crystal, symmetry, case, functional, remark, result, measured
MgKSb, "P4/nmm, No. 129", -, RPBE, -, compression modulus 20 GPa, -
Ge₇SeTe₆, "R3, No. 146", "(0001) biaxial strain, ε = -3.6%", AM05, doubtful: the gap is so narrow that the bands may be crossed or inverted, computed band gap 0.0 eV, -
WSnO₅, "I4mm, No. 107", -, DFT-PBEsol, -, average volume per atom 19 Å³/atom, -
Cr3GaO, Pm-3m, at 5 GPa, vdW-DF-cx, without LO-TO splitting, maximum zone-center phonon frequency (no LO-TO splitting) 527 cm^-1, -
CsCl-type RhTi, -, -, vdW-DF-C09, -, density of states within about 0.2 eV of the Fermi energy 1.357 states/eV per atom; average electron speed at the Fermi level 3.568 10⁵ m/s, -
Pb₂Cs₂Cl₃I₃, "Pmm2, No. 25", at 1 gigapascals, DFT-PBE, -, largest I–ligand distance in the first coordination shell 3.219 Å; relative volume change -5.390 %, -
Zr₂Si₂SO₇, "Cm, No. 8", -, DFT-r2SCAN, -, ρ_calc 4.287 g/cm^3; mean nearest-neighbour (NN) spacing 1.747 Å; lattice parameter a 9.301 Å; c-axis lattice parameter 6.099 Å; interaxial angle β in the conventional cell 127.7 °; mean distance between the Zr site and its first-shell neighbors 2.259 Å, -
Y₂MgTe₄, "P6̄m2, No. 187", "(0001) biaxial strain, ε = +2%", DFT (LDA), -, computed band gap 0.9 eV, -
PdRbCsBr₅Cl, "Imm2, No. 44", -, DFT-r2SCAN, doubtful, reciprocal of the direction-averaged inverse hole effective mass 1.194 m₀, -
Al₂TeSe, "R3m, No. 160", -, PBE+D3(BJ), -, elastic stiffness constant C13 9.92 GPa; elastic stiffness constant C33 34.01 GPa; elastic stiffness constant C44 9.93 GPa; Hill-averaged Poisson ratio 0.238, -
Zn₄MgS₃Se₂, "R3m, No. 160", uniaxially strained by +2.4% along [11̄00], AM05, -, electron band mass 0.15 m₀, -
diamond (carbon), -, -, DFT-PBEsol, -, computed band gap 4.0 eV, "band gap 5.3 eV (diamond, 298 K)"
CaRb₂H₄, "I4/mmm, No. 139", -, DFT-PBEsol, -, electron band mass 0.75 m₀, -
defect chalcopyrite mercury gallium selenide, -, -, HSE06@PBE, -, computed band gap 1.8 eV, band gap 1.95 eV
B₂NAs, "P4̄m2, No. 115", "(110) biaxial strain, ε = +0.5%", GFN1-xTB (tight binding), -, strain energy 0.655 meV/atom; mean in-plane stress σ_∥ (positive = tensile) 2.176 GPa, -
wurtzite gallium(III) nitride, "P6₃mc, No. 186", -, PET-MAD-S 1.6 (machine-learned potential), -, elastic stiffness constant C44 93.83 GPa; Hill-averaged Poisson ratio 0.257; Vickers hardness (empirical model) 16.54 GPa; longitudinal wave velocity of the polycrystalline aggregate 7.399 km/s; S-wave velocity of the polycrystalline material 4.233 km/s; Θ_D (elastic) 622.7 K, "C44 105 GPa (wurtzite), Poisson's ratio 0.18 (single crystal, 298 K), Knoop hardness 10.8 GPa (wurtzite, 300 K), longitudinal speed of sound 8 km/s (wurtzite), transverse speed of sound 4.444 km/s (single crystal, average of measured single-crystal elastic constants), Debye temperature 653 K (single crystal, from elastic constants, average of measured single-crystal elastic constants)"